Calculated properties

We ran HSE06 on orthorhombic ordered Sc<sub>0.5</sub>In<sub>0.5</sub>N in Pmn2<sub>1</sub>, No. 31 and found that its calculated smallest direct gap is 2.583 eV. We ran evGW0@r2SCAN on orthorhombic Ga<sub>2</sub>Al<sub>3</sub>P<sub>4</sub>As in Imm2, No. 44 (under 4 GPa) and found that its calculated smallest direct gap is 2.266 eV. When cubic ZrSiO<sub>4</sub> in F-43m, No. 216 is calculated with r2SCAN0, the calculated smallest direct gap is 7.447 eV. We ran optB88-vdW on rhombohedral BiGaO<sub>3</sub> in R3c, No. 161 and found that its calculated smallest direct gap is 3.403 eV. When SrSbBiO6 in P312 (-3% uniaxial strain along [11-20]) is calculated with HSE06, the calculated smallest direct gap is 3.541 eV. When Zn2GeSiN4 in I-42m is calculated with optB88-vdW, the calculated smallest direct gap is 1.954 eV. When rhombohedral MgCdHg<sub>3</sub>S<sub>5</sub> in R3m, No. 160 ((10-10)-plane biaxial strain: -4.5%, cell clamped out of plane) is calculated with LDA (remark: doubtful: the gap is so narrow that the bands may be crossed or inverted), the calculated smallest direct gap is 0.117 eV. We ran HSE06 on BaCuAs in P-6m2 and found that its calculated smallest direct gap is 1.279 eV. When tetragonal Sr<sub>3</sub>Sc<sub>2</sub>O<sub>6</sub> in I4/mmm, No. 139 ((001) in-plane biaxial strain of +2.4%) is calculated with M06-SX, the calculated smallest direct gap is 4.149 eV. We ran HSE06 on tetragonal BiSeO in I4/mmm, No. 139 and found that its calculated smallest direct gap is 1.280 eV. In the lab, In0.5Ga0.5N (alloy, wurtzite, P63mc) shows a band gap of 1.75 eV (film, 295 K, optical absorption). We ran rSCAN on trigonal ordered In<sub>0.5</sub>Ga<sub>0.5</sub>N in P3m1, No. 156 (-3% uniaxial strain parallel to [0001]) and found that its calculated smallest direct gap is 0.842 eV. When rocksalt CaTe ((001)-plane biaxial strain: -3.6%, cell clamped out of plane) is calculated with PBEsol0, the calculated smallest direct gap is 3.935 eV. In experiments on AgGaS2 (I-42d), the band gap is 2.65 eV. When tetragonal AgGaS<sub>2</sub> is calculated with HSE06, the calculated smallest direct gap is 2.281 eV. When tetragonal InPO<sub>4</sub> in I-4, No. 82 is calculated with LDA, the calculated smallest direct gap is 3.705 eV. We ran PBEsol on Al2S2Te in I41md (on the lattice of Ga2S2Te) and found that its calculated smallest direct gap is 2.652 eV. When orthorhombic AlB<sub>2</sub>N<sub>3</sub> in Imm2, No. 44 (under 5 GPa) is calculated with DD-r2SCANH, the calculated smallest direct gap is 5.562 eV.